Simulation summary

Compound  Space group  Case  Method  Mean atomic volume [A^3/atom]  expt.
barium titanium tin oxide (Ba₂TiSnO₆)  No. 25  -  BLYP  14.6  -
WC-type VN  P-6m2  -  vdW-DF-cx  8.4  VN (Fm-3m): volume 8.79 Å³/atom (diffraction)
pyrite-type SnO2  Pa-3  at 6 GPa  GGA-PBE  11.1  SnO2 (P42/mnm) at ambient pressure: volume 11.92 Å³/atom (diffraction)
AgGaOS  No. 156  -  MACE-MPA-0 (machine-learned potential)  17.4  -
ordered Ta₀.₅Nb₀.₅C  No. 123  under uniaxial strain of +0.75% in the [110] direction  GGA-PBEsol  11.0  -
BiSbTe₃  No. 71  -  r²SCAN  33.1  -
Sc₃Si₂N₃O₄  No. 119  -  SevenNet-0 (machine-learned potential)  9.7  -
tetragonal perovskite SrHfO₃  -  -  GGA-PBE  14.0  -